compound  symmetry  case  experimental value  method  result
MgZnAl4O8  Cm  -  -  DFT (r2SCAN)  unit cell dimension a 16.93 Å; lattice parameter b 3.059 Å; lattice parameter c 5.285 Å; volumetric mass density 3.974 g/cm3; mean nearest-neighbor separation 1.889 Å; conventional unit-cell parameter β 96.03 degrees
PdAu3Sn2  C2/m  biaxial ε∥ = +0.75%, (001) plane  -  DFT (PBE)  unit cell dimension a 14.43 Å; lattice parameter b 3.495 Å; lattice parameter c 10.21 Å; volumetric mass density 12.26 g/cm3; mean nearest-neighbor separation 2.780 Å; shortest bond length from Pd to its first coordination sphere 2.779 Å
Fe3C  Pnma  -  a = 5.084, b = 6.751, c = 4.516 Å (240 K, diffraction, on the paper's own axes), density 7694 kg/m³ (298 K)  DFT (PBEsol)  unit cell dimension a 4.953 Å; lattice parameter b 6.664 Å; lattice parameter c 4.391 Å; volumetric mass density 8.229 g/cm3; mean nearest-neighbor separation 1.948 Å; shortest bond length from Fe to its first coordination sphere 1.937 Å
HfSnSi2O8  I-4m2  -  -  DFT (PBE)  unit cell dimension a 6.608 Å; lattice parameter c 6.055 Å; volumetric mass density 6.046 g/cm3; mean nearest-neighbor separation 1.724 Å; shortest bond length from Si to its first coordination sphere 1.642 Å; maximum first-shell Si–neighbour separation r_max 1.645 Å
rock-salt SnTe  Fm-3m  -  a = 6.327 Å (β, cubic), density 6.445 g/cm³ (cubic, 298 K)  DFT (PBEsol)  unit cell dimension a 6.290 Å; volumetric mass density 6.575 g/cm3; mean nearest-neighbor separation 3.145 Å; shortest bond length from Sn to its first coordination sphere 3.145 Å; maximum first-shell Sn–neighbour separation r_max 3.145 Å
TaVS2  R-3m  -  -  DFT (PBEsol)  unit cell dimension a 3.049 Å; lattice parameter c 21.26 Å; volumetric mass density 8.617 g/cm3; mean nearest-neighbor separation 2.467 Å
ordered Ge0.25Si0.75  C2  biaxial ε∥ = -4.5%, (001) plane  -  DFT (PBEsol)  unit cell dimension a 7.415 Å; lattice parameter b 6.421 Å; lattice parameter c 7.867 Å; volumetric mass density 3.153 g/cm3; mean nearest-neighbor separation 2.319 Å; shortest bond length from Ge to its first coordination sphere 2.341 Å
μ-Nb6Co7  R-3m  +1% biaxial strain in the (0001) plane  -  DFT (PBEsol)  unit cell dimension a 4.856 Å; lattice parameter c 25.49 Å; volumetric mass density 9.282 g/cm3; mean nearest-neighbor separation 2.496 Å; shortest bond length from Nb to its first coordination sphere 2.594 Å; maximum first-shell Nb–neighbour separation r_max 3.101 Å
Ni2InSb  Pmma  +2% uniaxial strain along [001]  -  DFT (PBE)  unit cell dimension a 5.083 Å; lattice parameter b 3.973 Å; lattice parameter c 7.025 Å; volumetric mass density 8.287 g/cm3; mean nearest-neighbor separation 2.586 Å; shortest bond length from Ni to its first coordination sphere 2.542 Å
Zn4S2SeTe  P3m1  P3m1 ordering, 20% unlike pairs  -  DFT (PBE)  unit cell dimension a 4.031 Å; lattice parameter c 13.23 Å; volumetric mass density 4.746 g/cm3; mean nearest-neighbor separation 2.424 Å
InGaAlP3  P3m1  -  -  DFT (PBEsol)  unit cell dimension a 3.952 Å; lattice parameter c 9.723 Å; volumetric mass density 3.844 g/cm3; mean nearest-neighbor separation 2.386 Å; shortest bond length from Ga to its first coordination sphere 2.365 Å; maximum first-shell Ga–neighbour separation r_max 2.401 Å
TlGaPAs  P3m1  -2% uniaxial strain along [0001]  -  DFT (PBEsol)  unit cell dimension a 4.115 Å; lattice parameter c 6.698 Å; volumetric mass density 6.425 g/cm3; mean nearest-neighbor separation 2.472 Å; shortest bond length from P to its first coordination sphere 2.459 Å; maximum first-shell P–neighbour separation r_max 2.565 Å